According to HSE06, YP3 (R-3m) has a calculated bandgap energy of 0.27 eV.

At the HSE06 level, rhombohedral Na₂Ba₄O₄(O₂) (R3m, no. 160) shows a calculated bandgap energy of 3.67 eV.

Experiment gives CdIn2S4 (Fd-3m) a band gap of 2.3 eV (thiospinel, powder, UV-vis/NIR diffuse reflectance). According to HSE06, CdIn2S4 (Fd-3m) has a calculated bandgap energy of 2.29 eV.

At the r2SCAN level, tetragonal Mo₅Re₃ (P4₂/nnm, no. 134) shows a calculated bandgap energy of 0.00 eV.

According to r2SCAN, SrV2H6 (P6/mmm) has a calculated bandgap energy of 0.00 eV.

At the HSE06 level, langbeinite-type Rb₂Mg₂Cr₃O₁₂ shows a calculated bandgap energy of 4.23 eV.

According to HSE06, tetragonal Cs₃BeI₅ (I4/mcm, no. 140) has a calculated bandgap energy of 4.84 eV.

At the HSE06 level, CuHfTaS5 (Cmc21) shows a calculated bandgap energy of 0.58 eV.

At the HSE06 level, monoclinic GaB₂F₇ (C2, no. 5) shows a calculated bandgap energy of 6.15 eV.

At the r2SCAN level, tetragonal LiPt₂Zn (P4/mmm, no. 123) shows a calculated bandgap energy of 0.00 eV.

At the HSE06 level, orthorhombic AgAsS (Pnma, no. 62) shows a calculated bandgap energy of 0.60 eV.

At the HSE06 level, high-temperature lanthanum borate shows a calculated bandgap energy of 6.26 eV.

At the HSE06 level, cubic KNa₂As (Fm-3m, no. 225) shows a calculated bandgap energy of 1.25 eV.

At the r2SCAN+rVV10 level, hexagonal In₂Bi (P6₃/mmc, no. 194) shows a calculated bandgap energy of 0.00 eV.

At the DD-r2SCANH with spin-orbit coupling level, monoclinic AgAuO₂ (P2₁/c, no. 14) shows a calculated bandgap energy of 1.85 eV.

At the HSE06 level, rhombohedral AuCrSeS (R3m, no. 160) shows a calculated bandgap energy of 1.43 eV.

According to HSE06, hexagonal sodium arsenide (P6₃/mmc, no. 194) has a calculated bandgap energy of 0.78 eV.

At the DD-r2SCANH with spin-orbit coupling level, hexagonal AcBr₂F (P6₃/mmc, no. 194) shows a calculated bandgap energy of 6.60 eV.

At the PBE level, trigonal CsBa₂Au₃ (P-3m1, no. 164) shows a calculated bandgap energy of 0.00 eV.

According to an optimally tuned hybrid with spin-orbit coupling, KInO2 (P63/mmc) has a calculated bandgap energy of 4.48 eV.

At the HSE06 level, rhombohedral Mg₂TiSiO₆ (R-3, no. 148) shows a calculated bandgap energy of 5.41 eV.

At the DD-r2SCANH with spin-orbit coupling level, monoclinic Zr₃SnO₈ (P2, no. 3) shows a calculated bandgap energy of 6.13 eV.

According to HSE06, rhombohedral Mn₃GeSeS₃ (R3m, no. 160) has a calculated bandgap energy of 0.53 eV.

According to HSE06, Sm3AuSnS7 (P63) (remark: 4f levels left out) has a calculated bandgap energy of 2.71 eV.